DFT results

- LiBiO3 (R-3): SevenNet-l3i5 (machine-learned potential) lowest zone-center optical phonon frequency (negative if imaginary) 82.04 cm-1
- HP3-silicon disulfide, +1.5% biaxial strain in the (001) plane: PET-OMat-S (machine-learned potential) atomic volume 24 Å³ per atom [experiment: unstrained SiS2 (I-42d): volume = 21.34 Å³/atom (diffraction)]
- LaSbTe (P4/nmm), -0.8% biaxial strain in the (110) plane: PBE perpendicular strain ε$_{⊥}$ along the (110) normal 0.294 %
- Pb2SSe (P4/nmm): LDA atomic volume 26 Å³ per atom
- InGa$_{2}$P$_{3}$ (R3): r2SCAN calculated band gap E$_{g}$ 1.2 eV
- Pd$_{3}$NiGeSi$_{3}$ (Pm): LDA density of states N(E) averaged over approximately E$_{F}$ ± 0.2 eV 0.274 states/eV per atom
- MgZn$_{2}$O$_{3}$ (P6$_{3}$mc), +3% biaxial strain in the (10-10) plane: CHGNet 0.3.0 (machine-learned potential) ΔE vs. the undeformed cell 10.07 meV/atom, mean in-plane stress σ$_{∥}$ (positive = tensile) 4.400 GPa
- LiAg$_{7}$O$_{4}$ (C2/m): PBEsol heat of formation -0.3 eV/atom
- Sr2BiTaO6 (R-3): PBEsol unit-cell edge length a 5.994 Å, lattice parameter c 14.19 Å, density 7.463 g cm⁻³, mean nearest-neighbour distance 2.125 Å
- magnesium oxide (P4$_{2}$/mnm), +2% uniaxial strain along [001], other dimensions held: PBE direction-averaged hole mass m$_{h}$ (harmonic mean) 2.016 m_0, ΔE vs. the undeformed cell 2.962 meV/atom, applied uniaxial stress (σ > 0 for tension) 3.875 GPa
- Pb$_{2}$ZrHfO$_{6}$ (P4/mmm), on the lattice of Pb2ZrTiO6: MACE-MPA-0 (machine-learned potential) bulk modulus B 216 GPa
- TaMo$_{2}$WAs$_{6}$ (Cm): revPBE (remark: doubtful: it includes the strain energy of another functional's geometry) heat of formation -0.2 eV/atom